First-principles data

Compound; Space group; Functional; Mean atomic volume [Å^3/atom]; observed
α-quartz SiO₂; P3₂21; rev-vdW-DF2; 12.6; volume 12.62 Å³/atom (diffraction)
B20 CoSi; -; rev-vdW-DF2; 10.8; -
V7Al45; C2/m; rev-vdW-DF2; 16.1; -
cementite-type Pd₃P; -; rev-vdW-DF2; 14.7; volume 14.35 Å³/atom (diffraction)